| crystal | space group | system | method | remark | result | measured |
|---|---|---|---|---|---|---|
| Pt$_3$Pd | I4/mmm | - | r²SCAN | without LO-TO splitting | highest-frequency Γ mode without LO–TO splitting 201 1/cm | - |
| CdNaRbF$_6$ | P312 | - | r2SCAN+SOC | doubtful: a missing or small moment may come from starting with too little spin, or none | ΔH$_f$ -2.03 eV atom⁻¹ | - |
| HgMg$_3$O$_4$ | Pmmm | - | PET-OMAD-S (machine-learned potential) | - | K$_0$ 146 GPa | - |
| zirconium(IV) sulfide | P6$_3$mc | - | r2SCAN+D3(BJ) | without LO-TO splitting | highest-frequency Γ mode without LO–TO splitting 353 1/cm | ZrS2 (1T trigonal, P-3m1): highest zone-centre phonon = 334 cm⁻¹ (300 K, micro-Raman spectroscopy) |
| GaIn$_2$AsSb$_2$ | P-4m2 | at 4 GPa | r²SCAN | - | cell volume per atom 28.8 Å³/atom | - |
| ZnAgYLa | P4mm | - | LDA | - | near-Fermi-level density of states (DOS, window half-width ≈ 0.2 eV) 0.999 states/eV per atom; Fermi velocity averaged over the Fermi surface 2.662 10⁵ m/s | - |
| MgScPdNi | F-43m | - | HISS | - | minimum optical phonon frequency ω$_{min}$ at the Γ point (imaginary modes negative) 108.3 1/cm | - |
| Mo3SSe4Te | Cm | - | r2SCAN+D3(BJ) | - | ΔH$_f$ -0.71 eV atom⁻¹ | - |
| Cd$_3$ZnSSe$_2$Te | Cm | +2% uniaxial strain along [010] | GGA-PBEsol | - | minimum optical phonon frequency ω$_{min}$ at the Γ point (imaginary modes negative) 32.38 1/cm | - |
| MgCd2Zn4O7 | Cm | +0.5% biaxial strain in the (001) plane | GGA-PBEsol | - | minimum optical phonon frequency ω$_{min}$ at the Γ point (imaginary modes negative) 55.17 1/cm | - |
| Al$_2$GaP$_2$As | P3m1 | +2% uniaxial strain along [11-20], other dimensions held | HSE | - | calculated direct gap E$_g$,dir 2.316 eV | - |
| calcium magnesium nitride | P-3m1 | -1.5% uniaxial strain along [0001] | r²SCAN | - | lattice parameter a 3.541 Å; c lattice constant 5.967 Å; ρ$_{calc}$ 2.992 g/cm3; average nearest-neighbour interatomic distance 2.213 Å; minimum distance from N to its nearest neighbors 2.118 Å; maximum distance from N to its first-shell neighbors 2.221 Å | unstrained CaMg2N2 (P-3m1): a = 3.54, c = 6.091 Å |
| WNiSe$_4$ | P2/c | - | HSE | - | minimum optical phonon frequency ω$_{min}$ at the Γ point (imaginary modes negative) -62.72 1/cm | - |
| OsCeNaH$_6$ | F-43m | at 8 GPa | PBEsol+SOC | - | largest atomic spin magnetic moment 0.833 μ_B; largest magnitude of the atomic orbital moment μ$_L$ 0.764 μ_B | - |
| 1T-HfS2 | P-3m1 | - | HSE06+D3(BJ) | - | calculated energy gap 1.84 eV | band gap = 1.96 eV (n-type) |
| TiCd$_2$O$_4$ | C2/m | - | MACE-MPA-0+D3(BJ) (machine-learned potential) | - | K$_0$ 131 GPa | - |
| SnInAgMg | Cm | - | GGA-PBEsol | without LO-TO splitting | highest-frequency Γ mode without LO–TO splitting 218 1/cm | - |
| TiTaCu | P4/nmm | - | GGA-PBEsol | without LO-TO splitting | highest-frequency Γ mode without LO–TO splitting 260 1/cm | - |
| Zn$_2$Mg$_2$Se$_3$S | Pc | - | r²SCAN | - | static relative permittivity 7.9 | - |
| TaK$_2$RbSe$_4$ | I-42m | - | r2SCAN+D3(BJ)-ATM | - | harmonic average of the effective mass of holes over crystal directions 1.317 mₑ; maximum phonon frequency at Γ (simulation cell) 275.2 1/cm | - |
| YAgAu2 | I4/mmm | - | MACE-MPA-0 (machine-learned potential) | - | minimum optical phonon frequency ω$_{min}$ at the Γ point (imaginary modes negative) 64.68 1/cm | - |
| WHgZnO$_4$ | Cc | - | GGA-PBEsol | - | calculated energy gap 1.91 eV | - |
| CaSF | C2/m | - | r²SCAN | without LO-TO splitting | highest-frequency Γ mode without LO–TO splitting 519 1/cm | - |
| Al$_3$Ag$_2$Ti | Pm | - | GGA-PBEsol | - | bulk resistivity at room temperature 16.6 micro-ohm cm | - |